Computed values

crystal & space group & case & experiment & functional & remark & result \\
\hline
ordered PbHgS0.5Se1.5 & #156 & - & - & r2SCAN & - & CBM effective mass 0.22 m_0 \\
Zn4MnSe4Te & #82 & - & - & r2SCAN & - & B_0 59 GPa \\
Sr2Zn3Ga4Sn & #115 & - & - & mBEEF & doubtful: it includes the strain energy of another functional's geometry & ΔH_f -0.4 eV per atom \\
Si9C7 & #160 & at 2 GPa & - & GFN1-xTB (tight binding) & - & near-Fermi-level density of states (DOS, window half-width ≈ 0.4 eV) 0.192 states/eV per atom \\
Ta6Al7 & #166 & -2% strain applied along the [11-20] axis & - & LDA & - & near-Fermi-level density of states (DOS, window half-width ≈ 0.4 eV) 0.588 states/eV per atom \\
ordered MgSi0.5Ge0.5O3 & #1 & - & - & PBEsol & doubtful: it relaxed to a cell whose proportions differ from the given one's by over 8% & cell volume per atom 11 Å³/atom \\
Y3Sc2SiTe5 & #12 & under biaxial strain of -0.8% in the (010) plane & - & HSEsol+SOC & - & near-Fermi-level density of states (DOS, window half-width ≈ 0.4 eV) 0.246 states/eV per atom \\
TaSn2 & #70 & - & volume 22.04 Å³/atom (diffraction) & PBEsol & - & cell volume per atom 22 Å³/atom \\
TeSe3O & P1 & +1.5% uniaxial strain along [010] & - & PBEsol & doubtful & CBM effective mass 0.74 m_0 \\
ScSiGeTaO8 & #119 & under biaxial strain of +1.6% in the (001) plane & - & r2SCAN & - & hole effective mass m_h* harmonically averaged over directions 2.686 m_0; ΔE vs. the undeformed cell 5.939 meV/atom; direction-averaged in-plane stress σ_ip (positive for tension) 5.764 GPa \\
Hf2FeGe & #63 & - & - & r2SCAN & doubtful: it includes the strain energy of another functional's geometry & ΔH_f -0.4 eV per atom \\
CaCrRh2 & #123 & at 3 GPa & - & PBEsol & - & net spin moment 0.5 μ_B/atom \\